DFT results

According to PBE+D3(BJ), Hf₂ZrSe₄Te₂ (#12) (biaxially strained by +3.6% in the (100) plane) has a volume per atom of 27.5 Å^3/atom.
When AgO (C2/c) is measured, the volume is 13.31 Å³/atom (diffraction). According to LDA, the silver oxide AgO (#131) has a volume per atom of 13.8 Å^3/atom.
At the GFN1-xTB (tight binding) level, AlB₃N₄ (#44) (external pressure of 1.5 GPa) shows a volume per atom of 10.4 Å^3/atom.
At the Stillinger-Weber (force field) level, the mercury zinc selenide Hg₄ZnSe₅ (#160) (uniaxial strain ∥ [0001]: -2%) shows a volume per atom of 26.7 Å^3/atom.
At the MACE-MPA-0 (machine-learned potential) level, the indium gallium aluminum nitride InGa₄AlN₆ (#8) (uniaxial strain ∥ [100]: +2%) shows a volume per atom of 12.3 Å^3/atom.
Measurements on unstrained AuCuZn2 (Fm-3m) find a volume of 14.38 Å³/atom (diffraction). According to PBE, L21 AuCuZn₂ (uniaxial strain ∥ [111]: +1%) has a volume per atom of 14.7 Å^3/atom.
At the LAK level, the hafnium zirconium germanide HfZrGe₂ (#123) shows a volume per atom of 20.7 Å^3/atom.
According to MACE-MPA-0 (machine-learned potential), the ruthenium cobalt nickel silicide Ru₂CoNiSi₈ (#160) has a volume per atom of 14.2 Å^3/atom.